W on the Mo site in cubic Mo₄GaS₈ (x_W = 6.25%) was studied in DFT-r2SCAN (remark: doubtful), where its total magnetization of the cell equals 3.981 μ_B. The neutral O interstitial in chromium dinitride (space group #194) (simulation box of 54 atoms) was studied in r2SCAN+rVV10, where its calculated widest gap in the density of states around E_F equals 0.398 eV and its calculated occupied-unoccupied gap equals 0.398 eV. Within DFT-HSE06, Mg₂AsSb₃ (space group #36) is found to have a median optical excitation energy of 3.089 eV. The (001) surface of AgIn4 (space group I4/m) (7.3 Å film) was studied in N12 (remark: doubtful: the cell's symmetry or starting geometry may have kept it from a lower structure), where its work function equals 3.8 eV. Ca₅Ag₄Zn (space group #123) was studied in SOGGA (remark: doubtful: it includes the strain energy of another functional's geometry), where its formation energy per atom equals -0.2 eV atom⁻¹. A neutral Ba monovacancy in Ba₂GaAl₄Si₃ (space group #115) (simulation box of 30 atoms) was studied in r2SCAN+SOC, where its density of electronic states g(E) within roughly 0.4 eV on either side of the Fermi level equals 0.271 states/eV per atom. Within r2SCAN+rVV10, the (010) surface of MgSc5N6 (space group C2/m) (14.2 Å film) is found to have a density of electronic states g(E) within roughly 0.2 eV on either side of the Fermi level of 0.327 states/eV per atom. Within DFT-r2SCAN, a neutral N monovacancy (site 3 of 6) in Cr₃NbTi₂N₆ (space group #156) (simulation box of 48 atoms) is found to have a density of electronic states g(E) within roughly 0.4 eV on either side of the Fermi level of 0.279 states/eV per atom, a spin polarization near the Fermi level of -23.26 %, a total magnetization of the cell of 29.5 μ_B and a maximum site-projected spin moment of 2.501 μ_B. Be₂HgZnS₄ (space group #8) was studied in DFT-PBEsol, where its minimum optical phonon frequency ω_min at the Γ point (imaginary modes negative) equals 37.62 cm-1. Within DFT-PBEsol, Mn3IrSi (space group P213) is found to have a unit cell dimension a of 6.253 Å, a ρ_calc of 10.46 g cm⁻³, a mean NN distance of 2.426 Å and a shortest interatomic distance d_min of 2.361 Å. As measured, it has a = 6.491 Å (5 K, neutron powder diffraction). A neutral In monovacancy in Au₂InGa₂ (space group #194) (30-atom supercell, elemental reference states) was studied in DFT-r2SCAN, where its defect formation enthalpy ΔH_f equals 1.6 eV. Within M11, Zn₂PN₃ (space group #36) is found to have a calculated widest gap in the density of states around E_F of 9.981 eV and a calculated occupied-unoccupied gap of 9.981 eV. In experiments on it, the band gap is 4.2 eV (powder, N K-edge X-ray emission and absorption spectroscopy).